First-principles data

FeB-type manganese monoboride (#62), under uniaxial strain of +0.75% in the [010] direction by DFT-PBEsol -> lattice parameter a 5.347 Å, unit cell dimension b 2.985 Å, cell length c 4.064 Å, mass density 6.733 g/cm^3, average distance from each atom to its closest neighbor 1.975 Å, shortest B nearest-neighbour distance 1.807 Å; vs lab value: MnB (Pnma): a = 5.58, b = 2.98, c = 4.15 Å (room-temperature XRD, on the paper's own axes); unstrained MnB (orthorhombic, Pnma): density = 6.36 g/cm³ (theoretical density from lattice)
PtPdHgIn (Pmmm), at 8 GPa by DFT-r2SCAN -> lattice parameter a 3.756 Å, unit cell dimension b 4.211 Å, cell length c 4.251 Å, mass density 15.24 g/cm^3, average distance from each atom to its closest neighbor 2.821 Å, shortest Pt nearest-neighbour distance 2.821 Å
Hf3Zr3CoBi2 (P-62m), +1% biaxial strain in the (0001) plane by DFT-r2SCAN -> lattice parameter a 7.921 Å, cell length c 3.616 Å, mass density 10.87 g/cm^3, average distance from each atom to its closest neighbor 2.831 Å, shortest Bi nearest-neighbour distance 3.037 Å, maximum distance from Bi to its first-shell neighbors 3.123 Å
Fe5Co6In (#71), -0.8% (001) biaxial strain by DFT-PBEsol -> lattice parameter a 3.984 Å, unit cell dimension b 5.706 Å, cell length c 12.13 Å, mass density 9.005 g/cm^3, average distance from each atom to its closest neighbor 2.401 Å, shortest Fe nearest-neighbour distance 2.383 Å
TaW3Se8 (#187) by r2SCAN+rVV10 -> lattice parameter a 3.345 Å, cell length c 26.19 Å, mass density 8.930 g/cm^3, average distance from each atom to its closest neighbor 2.549 Å, shortest Se nearest-neighbour distance 2.542 Å, maximum distance from Se to its first-shell neighbors 2.572 Å
HgTl2PbBr4 (#12) by DFT-r2SCAN -> lattice parameter a 13.86 Å, unit cell dimension b 4.531 Å, cell length c 9.454 Å, mass density 6.829 g/cm^3, average distance from each atom to its closest neighbor 3.132 Å, angle between the a and c axes of the conventional cell 111.5 °
AgIn5 (#65) by DFT-r2SCAN -> lattice parameter a 4.548 Å, unit cell dimension b 14.06 Å, cell length c 4.561 Å, mass density 7.763 g/cm^3, average distance from each atom to its closest neighbor 3.197 Å, shortest Ag nearest-neighbour distance 3.192 Å
Na2TlInBr4 (#10), P2/m-ordered, unlike-pair fraction 46% by DFT-PBEsol -> lattice parameter a 7.526 Å, unit cell dimension b 4.345 Å, cell length c 7.837 Å, mass density 4.684 g/cm^3, average distance from each atom to its closest neighbor 3.057 Å
Pb3CdSSe3 (#44) by r2SCAN+rVV10 -> lattice parameter a 4.103 Å, unit cell dimension b 8.549 Å, cell length c 12.26 Å, mass density 7.746 g/cm^3, average distance from each atom to its closest neighbor 2.774 Å, shortest S nearest-neighbour distance 2.690 Å
spinel dilithium molybdate by DFT-PBEsol -> lattice parameter a 8.390 Å, mass density 3.910 g/cm^3, average distance from each atom to its closest neighbor 1.874 Å; vs lab value: a = 8.434 Å (spinel, high-temperature phase, phenakite type under normal conditions); Li2MoO4 (R-3): density = 3.03 g/cm³ (single crystal)
β-O (R-3m), -2% biaxial strain in the (0001) plane by HSE06+D3 (remark: doubtful: two programs disagree under rVV10) -> lattice parameter a 3.356 Å, cell length c 11.35 Å, average distance from each atom to its closest neighbor 1.210 Å, shortest O nearest-neighbour distance 1.210 Å, maximum distance from O to its first-shell neighbors 1.210 Å; vs lab value: unstrained O (β, rhombohedral, R-3m): a = 3.307, c = 11.256 Å (28 K, hexagonal axes)
InGa6P4As3 (#160) by DFT-r2SCAN -> lattice parameter a 3.964 Å, cell length c 68.10 Å, mass density 4.739 g/cm^3, average distance from each atom to its closest neighbor 2.392 Å